crystal	symmetry	case	experiment	functional	result
AlB2-type titanium diboride	-	-	-	PBE	DOS near EF (about ±0.2 eV) 0.130 states/eV per atom; direction-averaged resistivity scaling figure of merit (ρ0λ) 23.19 10⁻¹⁶ Ω m²; ab-plane ρ × λ 21.13 10⁻¹⁶ Ω m²; ρ × λ parallel to the c axis 28.80 10⁻¹⁶ Ω m²
hafnium orthosilicate	F-43m	at 1.5 GPa	HfSiO4 (I41/amd) at ambient pressure: volume 10.73 Å³/atom (diffraction)	PBEsol	volume 22.7 Å3/atom